DFT results

1. Cu2GeS3 (Imm2): DFT-LDA (remark: doubtful: it includes the strain energy of another functional's geometry) energy of formation -0.44 eV per atom [experiment: Cu2GeS3 (Cc): formation enthalpy = -214 kJ/mol (by electromotive force measurements)]
2. Rh$_{2}$PtAl (P4/mmm): N12 volume 14.0 Å³ per atom
3. Ca$_{2}$IrO$_{3}$ (Immm): r2SCAN meta-GGA density of states within about 0.2 eV of the Fermi level 0.361 states/eV per atom
4. HgYAuGa (F-43m): HSE06 hybrid DFT Poisson's ratio (Hill average) 0.404, longitudinal speed of sound in a polycrystal 3.061 km/s, transverse speed of sound in a polycrystal 1.228 km/s, elastic Debye temperature 150.8 K
5. HfAuCu$_{4}$ (F$\bar{4}$3m), (001) biaxial strain, ε$_{∥}$ = +2%, ε$_{⊥}$ = 0: mBEEF density of states within about 0.2 eV of the Fermi level 0.489 states/eV per atom
6. ZnHg$_{5}$S$_{2}$Te$_{4}$ (P3m1): DFT (PBEsol) shear modulus (Hill average) 15.08 GPa, Young's modulus (Hill average) 40.84 GPa, elastic constant C11 70.79 GPa, elastic constant C12 35.24 GPa, elastic constant C13 32.13 GPa, elastic constant C33 80.05 GPa
7. CdZn$_{3}$S$_{2}$Se$_{2}$ (R3m): HSE06 hybrid DFT lowest optical phonon at the zone centre (negative if imaginary) 37.66 cm⁻¹
8. Ta$_{8}$Al (I4/mmm), biaxially strained by -1% in the (001) plane: EAM (force field) energy relative to the unstrained cell 2.233 meV/atom, mean in-plane stress, positive in tension -1.966 GPa
9. Pt$_{3}$Au$_{2}$ (P$\bar{3}$m1): MS0 energy of formation 0.07 eV per atom
10. ZrNiSb (P6$_{3}$mc): PET-OMat-S (machine-learned potential) elastic constant C44 73.06 GPa, Poisson's ratio (Hill average) 0.280, longitudinal speed of sound in a polycrystal 4.841 km/s, transverse speed of sound in a polycrystal 2.675 km/s, elastic Debye temperature 335.9 K
11. NaSbTe$_{2}$ (R3m): HSE06 hybrid DFT calculated band gap 0.88 eV [experiment: NaSbTe2 (alloy, Fm-3m): band gap = 0.47 eV]
12. TiIrCo$_{4}$ (F$\bar{4}$3m): r2SCAN meta-GGA (remark: doubtful) density of states within about 0.2 eV of the Fermi level 0.815 states/eV per atom, spin polarisation near the Fermi level -33.45 %, largest spin moment on one atom 1.888 μB
13. La$_{2}$Ir$_{2}$Cu (Immm): DFT (PBEsol) longitudinal speed of sound in a polycrystal 3.637 km/s, transverse speed of sound in a polycrystal 1.495 km/s, elastic Debye temperature 183.4 K
14. NbVB2 (Pmc21): PET-OMat-S (machine-learned potential) shear modulus (Hill average) 194.8 GPa, Young's modulus (Hill average) 467.6 GPa, Poisson's ratio (Hill average) 0.201, longitudinal speed of sound in a polycrystal 8.888 km/s, transverse speed of sound in a polycrystal 5.439 km/s, elastic Debye temperature 818.2 K
15. ordered PbSe$_{0.75}$Te$_{0.25}$ (R3m): HISS+SOC calculated smallest direct gap 1.621 eV
16. kesterite-type Cu$_{2}$ZnSnSe$_{4}$, biaxially strained by -2% in the (001) plane: r2SCAN meta-GGA lowest optical phonon at the zone centre (negative if imaginary) 60.62 cm⁻¹, mean lattice thermal conductivity at 300 K 7.873 W/(m K), lattice thermal conductivity across the c axis at 300 K 7.785 W/(m K), lattice thermal conductivity along the c axis at 300 K 8.050 W/(m K), mean lattice thermal conductivity at 300 K with a single isotope of each element 7.963 W/(m K) [experiment: Cu2ZnSnSe4 (I-4): thermal conductivity = 3.75 W/(m K) (at slightly above 300 K, on a pressed powder); unstrained Cu2ZnSnSe4 (I-4): thermal conductivity = 3.2 W/(m K)]
17. TaMo$_{2}$Ga (P4/mmm): DFT (PBEsol) calculated band gap 0.00 eV
18. NaCd$_{2}$GaO$_{4}$ (I$\bar{4}$2m): DFT (PBEsol) hole mass (harmonic mean over directions) 0.579 m_e, shear modulus (Hill average) 21.04 GPa, Young's modulus (Hill average) 58.17 GPa, elastic constant C11 132.7 GPa, elastic constant C12 78.56 GPa
19. Li$_{5}$Zn$_{4}$ (P$\bar{3}$m1): r2SCAN meta-GGA energy of formation -0.18 eV per atom
20. Ag$_{2}$HgSnSTe$_{3}$ (Cm), P = 8 GPa: PET-OMat-S (machine-learned potential) (remark: without LO-TO splitting) top optical phonon 341 cm⁻¹
21. PbSn3S4 (Cmmm): LAK energy of formation -0.47 eV per atom
22. Cs$_{2}$MoF$_{5}$ (P4/mmm), biaxially strained by -1.5% in the (001) plane: PET-OMat-S (machine-learned potential) (remark: not the ground state) volume 24.0 Å³ per atom
23. NaAlSnSe4 (I-4): DFT-LDA energy of formation -0.69 eV per atom
24. HfTaGaC (P-3m1): r2SCAN meta-GGA lowest optical phonon at the zone centre (negative if imaginary) 58.77 cm⁻¹